[r2SCAN] Li3Mg4Ni (P4/mmm): density = 1.97 g/cm³, energy above competing phases = 24 meV/atom, cohesive energy = 2.08 eV/atom, states at Fermi level = 0.35 per eV per atom
[r2SCAN] CuSn4S8 (F-43m), (111) surface: surface energy = 0.07 J/m2
[r2SCAN] Zr5Al4 (P63/mcm): width of the hyperbolic range of photon energy = 0.00 eV, chroma C* = 5, lightness L* = 77, redness a* = 1, yellowness b* = 5, least plasma energy over polarisations = 2.21 eV
[linear response in r2SCAN] Sc4AsS3 (I4/mmm): electron-phonon coupling λ = 0.51
[the Boltzmann equation for a metal (r2SCAN, scaled by Ziman's formula, with PBEsol's spin-orbit correction)] ZrPt8 (I4/mmm): phonon-limited resistivity at 77 K by Ziman's formula in r2SCAN, with any correction for spin-orbit coupling = 3.59 μΩ cm
[HSE06] K2PdC2 (P-3m1): calculated least direct gap = 2.31 eV, calculated band gap with spin-orbit coupling = 2.21 eV, density = 2.86 g/cm³, energy above competing phases = -5 meV/atom; vs experiment: smallest direct gap 2.55 eV (powder, diffuse reflectance), optical gap 2.55 eV (at the absorption edge's inflection point, at an unstated temperature, by diffuse reflectance, on a powder)
[r2SCAN] K5Au4Cd4 (I4/m): density = 6.08 g/cm³, energy above competing phases = 46 meV/atom, cohesive energy = 1.95 eV/atom, states at Fermi level = 0.32 per eV per atom
[r2SCAN] Ba12PtAu6 (R-3): density = 6.08 g/cm³, energy above competing phases = 21 meV/atom, cohesive energy = 3.29 eV/atom, states at Fermi level = 0.78 per eV per atom
[r2SCAN+rVV10] Ba2Zn2Sb3 (C2/m): net moment = 0.00 μB/atom
[r2SCAN, with independent particles] orthorhombic copper monosulfide (Cmcm): film's extinction coefficient k at 365 nm = 0.68, film's refractive index n at 365 nm = 2.08
[r2SCAN] SrRh4Si3 (P21/m): phonon-limited resistivity at 300 K = 32.5 μΩ cm
[r2SCAN+rVV10] In2AlN3 (Cmc21): density = 6.12 g/cm³, energy above competing phases = 8 meV/atom, cohesive energy = 4.56 eV/atom
[r2SCAN+rVV10] In3PTe3 (Pmn21), (010) surface: surface energy = 0.50 J/m2
[r2SCAN+U] KMn3O6 (Cm): shear modulus = 32 GPa, Young's modulus = 82 GPa
[r2SCAN+rVV10] CuHg2AlS4 (I-42m): density = 5.96 g/cm³, energy above competing phases = 35 meV/atom, cohesive energy = 3.28 eV/atom
[r2SCAN with the gap of HSE06, with independent particles] Mg3ZnTe4 (P-43m): highest principal long-wave refractive index = 2.36, energy of the single oscillator that stands for its dispersion = 5.6 eV
[rev-vdW-DF2] Y4Bi3Te (R-3m): density = 7.55 g/cm³, energy above competing phases = 11 meV/atom, states at Fermi level = 0.27 per eV per atom
[ensemble Monte Carlo (on r2SCAN's valleys corrected by HSE06)] K2Zn3SnP4 (Cm): fall of the electrons' velocity between the field of its maximum and twice that field = 19 %, maximum drift velocity of electrons = 1.81 10⁷ cm/s, field at which electrons reach 90% of their maximum velocity = 36 kV/cm, electron mobility along the field by Monte Carlo = 670 cm²/(V s), mean energy of electrons at 100 kV/cm = 0.428 eV, mean velocity of electrons over their first 50 nm at 100 kV/cm = 2.71 10⁷ cm/s
[r2SCAN] AuPS4 (P-1): calculated Kane energy of the transition across the least direct gap = 0.02 eV
[HSE06] MgIn2SnN4 (I-42m): calculated least direct gap = 1.31 eV
[HSE06] Li2Tl2GeTe4 (Fmm2): calculated least direct gap = 1.02 eV, calculated band gap with spin-orbit coupling = 0.81 eV
[r2SCAN+U] Lu2V2O7 (P-1): bulk modulus = 122 GPa
[r2SCAN] Ca6VO8 (Fm-3m): volume = 13.8 Å³/atom
[r2SCAN] Pd3Te4 (C2/m): net moment = 0.00 μB/atom
[Boltzmann equation in r2SCAN, with Hg's mass set to 112.4] Cu2HgSnSeS3 (Cm), temperature: 300, mass of: Hg, mass: 112.4 (remark: without scattering by electrons): lattice thermal conductivity along b at 300 K by the Boltzmann equation in r2SCAN, with one element's mass changed = 2.79 W/(m K), lattice thermal conductivity along c at 300 K by the Boltzmann equation in r2SCAN, with one element's mass changed = 2.25 W/(m K)
[r2SCAN] Fe13Pt3(111) slab (Pm-3m): surface energy = 2.42 J/m2
[G0W0 from r2SCAN] sodium selenate (Na2SeO4) (P21/c): calculated excess of the least direct gap over the band gap by G0W0, before the exciton = 0.10 eV
[r2SCAN+U with independent particles and HSE06's gap] Mn5O8 (C2/m), gap: HSE06, wavelength: 193, thickness: 500: spread of the onset of absorption between polarisations = 0.32 eV, absorption coefficient at 193 nm = 104.33 per μm, limiting solar efficiency of a film 500 nm thick = 12.4 %, electronic permittivity by independent particles = 6.08
[r2SCAN] ScNi4Sn (F-43m), (100) surface, no spin: work function = 3.68 eV
[r2SCAN] HoGeSi (Cmcm): bulk modulus = 85 GPa
[r2SCAN] Ho3Ni2Sn3 (Cmcm): energy of formation = -0.74 eV/atom
[HSE06] ScGaO3 (Pnma): calculated band gap = 6.22 eV